Calculated properties

LiGaMo$_{2}$O$_{8}$ (P$\bar{1}$, #2) | r²SCAN | calculated band gap 4.0 eV
Sr$_{2}$BN$_{2}$(N$_{3}$) (P$\bar{6}$m2, #187) | HSE06 | calculated band gap 3.3 eV
LiGaSn (P6$_{3}$mc, #186) | PBE | calculated band gap 0.0 eV
orthorhombic dichromium boride | r²SCAN | calculated band gap 0.0 eV; vs lab value: band gap = 0 eV (a metal, no gap)
SrAuF (P4/nmm, #129) | PBE0 | calculated band gap 1.4 eV
copper magnesium tin sulfide (Pm, #6), nonmagnetic calculation | r²SCAN | calculated band gap 0.0 eV; vs lab value: Cu2MgSnS4 (I-42m): band gap = 1.6 eV
CaBiF7 (P21/m) | r²SCAN | calculated band gap 3.0 eV
LuWN3 (R3c) | HSE06 | calculated band gap 2.5 eV
B4 magnesium selenide | HSEsol | calculated band gap 3.5 eV; vs lab value: MgSe (zinc blende, F-43m): band gap = 4.05 eV (300 K)
Ti2Mo2AlC3 (P63/mmc) | PBE | calculated band gap 0.0 eV; vs lab value: band gap = 0 eV (metallic, no gap)
CuI2 (C2/m) | HSE06 | calculated band gap 0.2 eV
CsRb2YF6 (R3) | HSE06 | calculated band gap 8.3 eV
AlSbBr$_{6}$ (Cm, #8) | r2SCAN+rVV10 | calculated band gap 2.6 eV
Gd$_{2}$MgTe$_{4}$ (Fd$\bar{3}$m, #227) | r²SCAN | calculated band gap 1.1 eV
La3SbTe3 (R3c) | HSE06 | calculated band gap 1.0 eV
SrScF$_{5}$ (C2/c, #15) | DD-r2SCANH with spin-orbit coupling | calculated band gap 12.8 eV
KSb(PO$_{4}$)$_{2}$ (C2/m, #12) | r²SCAN | calculated band gap 3.8 eV
Cs$_{2}$TaO$_{2}$N (Cmcm, #63) | r²SCAN | calculated band gap 2.9 eV
CaBiBr$_{2}$ (P$\bar{3}$m1, #164) | HSE06 | calculated band gap 0.4 eV
CsAu$_{3}$S$_{2}$ (P$\bar{3}$m1, #164) | HSE06 | calculated band gap 2.9 eV
CaGe(OH)$_{6}$ (R3, #146) | r2SCAN+rVV10 | calculated band gap 5.2 eV
U$_{2}$TiO$_{6}$ (Ccce, #68) | r²SCAN | calculated band gap 0.5 eV
FeSc$_{2}$CrN$_{4}$ (Fmmm, #69) | HSE06+D3 | calculated band gap 1.5 eV
YInCl4 (C2/c) | r2SCAN+rVV10 | calculated band gap 3.5 eV
Ag9Ge2O8I (C2/m) | r²SCAN | calculated band gap 0.0 eV
PbCdO$_{2}$ (P3$_{1}$21, #152) | HSE06 | calculated band gap 2.1 eV
KBPO$_{4}$F (Cc, #9) | HSE06 | calculated band gap 8.2 eV
Cs$_{2}$As$_{3}$ (Fmmm, #69) | HSE06 | calculated band gap 0.9 eV
KLaTe4 (P4/nbm) | HSE06 | calculated band gap 1.0 eV
α-LiMgP | HSE06 | calculated band gap 2.1 eV; vs lab value: band gap = 2.3 eV (cubic MgAgAs type (C1b, half-Heusler), powder, 300 K, UV-Vis diffuse reflectance)
anti-CdCl2-type cesium oxide (R$\bar{3}$m, #166) | r2SCAN+rVV10 | calculated band gap 1.6 eV; vs lab value: band gap = 2.0 eV
TlAlSi$_{2}$Te$_{6}$ (P1, #1) | HSEsol | calculated band gap 2.0 eV